First-principles data

HSE06 gives RbAlS2 (Ama2) a lattice parameter a of 5.809 Å, a unit cell dimension b of 12.43 Å, a unit cell dimension c of 7.183 Å, a theoretical density of 2.262 g cm⁻³, a nearest-neighbor distance averaged over all atoms of 2.527 Å and an average distance from Al to its 4 nearest neighbors of 2.251 Å.
r²SCAN predicts that Br2Cs2F4Hf (C2/m) has a lattice parameter a of 14.35 Å, a unit cell dimension b of 6.448 Å, a unit cell dimension c of 5.504 Å, a theoretical density of 4.439 g cm⁻³, a nearest-neighbor distance averaged over all atoms of 2.360 Å and a lattice parameter β (conventional cell) of 92.06 degrees.
PBEsol gives Sc2GeS (R-3m) a lattice parameter a of 3.709 Å, a unit cell dimension c of 18.78 Å, a theoretical density of 4.334 g cm⁻³, a nearest-neighbor distance averaged over all atoms of 2.641 Å and an average distance from Ge to its 6 nearest neighbors of 2.675 Å.
r²SCAN gives BaNiSn (C2/m) (remark: doubtful) a lattice parameter a of 12.71 Å, a unit cell dimension c of 6.030 Å and an average nearest-neighbor distance for barium atoms of 2.987 Å.
HSE06 predicts that S2SeTeZn4 (P-4m2) has a lattice parameter a of 4.020 Å, a unit cell dimension c of 11.30 Å, a theoretical density of 4.837 g cm⁻³, a nearest-neighbor distance averaged over all atoms of 2.424 Å and an average distance from Zn to its 4 nearest neighbors of 2.460 Å.
r²SCAN predicts that BLiSe2 (I-42d) has a lattice parameter a of 5.681 Å, a unit cell dimension c of 8.796 Å, a theoretical density of 4.111 g cm⁻³, a nearest-neighbor distance averaged over all atoms of 2.193 Å and an average distance from Se to its 2 nearest neighbors of 2.077 Å.
r²SCAN gives MgHf2C (R-3m) a lattice parameter a of 3.274 Å, a unit cell dimension c of 23.28 Å, a theoretical density of 9.062 g cm⁻³, a nearest-neighbor distance averaged over all atoms of 2.506 Å and an average distance from Hf to its 3 nearest neighbors of 2.258 Å.
In experiments on BMo2 (I4/mcm), a = 5.54, c = 4.74 Å (CuAl2 type (C16)) and the density is 9.31 g/cm³ (X-ray density). r²SCAN gives tetragonal BMo2 a lattice parameter a of 5.538 Å, a unit cell dimension c of 4.751 Å, a theoretical density of 9.242 g cm⁻³, a nearest-neighbor distance averaged over all atoms of 2.375 Å and an average distance from Mo to its 15 nearest neighbors of 2.752 Å.
r²SCAN predicts that Zr3AlC (Pm-3m) has a lattice parameter a of 4.519 Å, a theoretical density of 5.627 g cm⁻³, a nearest-neighbor distance averaged over all atoms of 2.447 Å and an average distance from C to its 6 nearest neighbors of 2.259 Å.
Measurements on HgO (Pnma) find a = 6.613, b = 5.521, c = 3.522 Å (diffraction, on the paper's own axes) and a density of 11.1 g/cm³ (montroydite). r²SCAN+D3(BJ) gives montroydite (HgO) (Pnma) a lattice parameter a of 6.687 Å, a unit cell dimension b of 5.492 Å, a unit cell dimension c of 3.535 Å, a theoretical density of 11.08 g cm⁻³, a nearest-neighbor distance averaged over all atoms of 2.057 Å and an average distance from Hg to its 2 nearest neighbors of 2.060 Å.
In experiments on CuC2N3 (Cmcm), a = 3.563, b = 6.111, c = 15.259 Å (293 K, powder X-ray diffraction, on the paper's own axes). HSE06+D3 predicts that CuC2N3 (Cmcm) (remark: doubtful: two programs disagree under rev-vdW-DF2) has a lattice parameter a of 3.610 Å.
rev-vdW-DF2 predicts that a two-dimensional structure of ordered GeSe0.5Te0.5 (bilayer, twist angle 180°, Se above subsurface Ge) has a lattice parameter a of 3.936 Å, a nearest-neighbor distance averaged over all atoms of 2.691 Å, a thickness between the outermost atoms of 13.21 Å and a center-to-center interlayer distance of 7.898 Å.